DFT results

DFT-PBEsol run on MgZn3O4 [P3m1] finished: calculated direct band gap = 1.106 eV; vs measured: Mg0.25Zn0.75O (alloy, wurtzite, P63mc): band gap = 3.8 eV (film, 300 K, optical absorption)
hybrid DFT (HSE06) run on ZnBi2TiO6 [Amm2] finished: calculated direct band gap = 4.267 eV
hybrid DFT (HSE06) run on Cd2Zn2S3Se [P3m1] finished: calculated direct band gap = 2.255 eV
hybrid DFT (HSE06) run on CsRbSnBrI5 [Imm2] finished: calculated direct band gap = 0.812 eV